Computed values

PET-OMat-S (machine-learned potential) gives strontium zirconate in Pnma (-1% biaxial strain in the (001) plane) a cell volume per atom of 14 Å3/atom. In the lab, unstrained SrZrO3 (Pnma) shows a volume of 13.79 Å³/atom (diffraction).
vdW-DF2 gives SrTlGaP2 in C2/m an E_form of -0.6 eV atom⁻¹.
r²SCAN predicts that MgY2Rh2 in Immm (at 3 GPa) has a D(E) averaged from about 0.2 eV below to about 0.2 eV above EF of 0.494 states/eV per atom.
LDA gives Cr3Ir in Pm-3n a D(E) averaged from about 0.2 eV below to about 0.2 eV above EF of 1.491 states/eV per atom.
SevenNet-0 (machine-learned potential) predicts that Ba2Co2Zn in R-3m (remark: doubtful: it relaxed to a cell whose proportions differ from the given one's by over 8%) has a c11 of 54.78 GPa, a c12 of 37.75 GPa, a c13 of 0.52 GPa, a c33 of 10.24 GPa and a c44 of 0.02 GPa.
r²SCAN predicts that Cd4ZnS5 in I-4m2 has a calculated density of 4.648 g/cm3, a mean nearest-neighbour distance of 2.488 Å, a lattice parameter a of 4.069 Å, a c of 29.14 Å and a S-site bond length averaged over the 4 nearest neighbours of 2.504 Å.
r²SCAN predicts that Ca4In in I4/m has a calculated band-gap energy of 0.0 eV.
PET-MAD-S 1.6+D3(BJ) (machine-learned potential) gives YTeBr in Pmmn (+2% biaxial strain in the (001) plane) (remark: without LO-TO splitting) a highest-frequency Γ mode without LO–TO splitting of 190 cm-1.
optB86b-vdW predicts that SrCa3Sb4N4 in Cm (remark: doubtful: it includes the strain energy of another functional's geometry) has a mixing energy relative to CaSbN and SrSbN in the P21/m structure of 10.27 meV per atom.
PET-OMAD-S (machine-learned potential) predicts that Pb3HgSn2Te6 in Amm2 has an E_form of -0.3 eV atom⁻¹.
SOGGA gives K3Na3Sb2AsH3 in R3 (remark: doubtful: it includes the strain energy of another functional's geometry) a mixing energy relative to KNaSbH and KNaAsH in the P3m1 structure of 2.004 meV per atom.
r²SCAN+D3(BJ)-ATM predicts that LN-type zinc metastannate (+3% biaxial strain in the (11-20) plane) has a calculated band-gap energy of 1.7 eV. When unstrained ZnSnO3 (R3c) is measured, the band gap is 3.4 eV.
HSE06 gives AuCrS2 in R-3m (-2% biaxial strain in the (10-10) plane) a cell volume per atom of 19 Å3/atom. Experiment gives unstrained AuCrS2 (R3m) a volume of 18.78 Å³/atom (diffraction).
GGA-PBEsol predicts that In2Si2S3O3 in P1 (remark: without LO-TO splitting) has a highest-frequency Γ mode without LO–TO splitting of 853 cm-1.
optB88-vdW predicts that Ba2SrZn in P4/mmm has a calculated band-gap energy of 0.0 eV.
HSE06 gives tI16-B2CO a calculated Eg^dir of 4.954 eV.
r²SCAN gives SrHg3Ga in I4mm (-1.5% uniaxial strain along [100]) (remark: without LO-TO splitting) a highest-frequency Γ mode without LO–TO splitting of 174 cm-1.
HSE06 gives rutile iridium oxide (+3.38% shear strain between [100] and [001]) a lowest zone-center optical phonon frequency (negative if imaginary) of 190.5 cm-1.
GFN1-xTB (tight binding) gives omega-Nb in P6/mmm (+1.5% uniaxial strain along [1-100]) a cell volume per atom of 20 Å3/atom. Measurements on unstrained Nb (Im-3m) find a volume of 18.07 Å³/atom (diffraction).
BEEF-vdW gives silver gallium selenide in P-4m2 a cell volume per atom of 26 Å3/atom. Experimentally, AgGaSe2 (I-42d) has a volume of 24.42 Å³/atom (diffraction).
LDA gives CsMgBiBr6 in P312 a cell volume per atom of 38 Å3/atom.
GGA-PBEsol predicts that Na2YBiTeSe3 in Pm has a static dielectric constant κ of 22.
r²SCAN+D4 gives Ag3SbS2Te2 in C2 (remark: doubtful: the gap is so narrow that the bands may be inverted) a hole effective mass (harmonic mean over directions) of 0.517 mₑ.
PBEsol+DMFT predicts that K2VBr3F in Immm (remark: not the ground state) has a largest long-lived d-shell local moment in the paramagnetic state of 2.975 μB and a maximum short-time (τ = 0) d-shell moment of 3.030 μB.
r²SCAN predicts that zinc metavanadate in Amm2 (+1% biaxial strain in the (001) plane) has a calculated band-gap energy of 2.0 eV. As measured, unstrained ZnV2O6 (C2/m) has a band gap of 2.09 eV (powder, diffuse reflectance).
r²SCAN gives TaPt in Pmma (+1% uniaxial strain along [001]) a cell volume per atom of 16 Å3/atom.
GGA-PBEsol predicts that Li2PtSb in F-43m has a λ of 0.514 and a mean free path of electrons at room temperature of 7.513 nm.
GGA-PBEsol predicts that SrMo2O4 in I41/amd has a bulk modulus B0 of 146 GPa.
HSE06 gives FeNiP in P-62m (+5.4% shear strain between [11-20] and [0001]) a net magnetization of 1.0 μB/atom.
r²SCAN+D3(BJ) gives copper selenite in P-1 (remark: not the ground state) a largest atomic spin magnetic moment of 0.668 μB. In the lab, CuSeO3 (monoclinic, P21/c) shows an ordered moment of 0.46 μB (for Cu, 1.5 K, neutron diffraction).
GGA-PBEsol gives Mg2CdZnSe4 in Amm2 a bulk modulus B0 of 52 GPa.
WC predicts that Au3NbSe3Te in R3m has a CBM effective mass of 0.24 mₑ.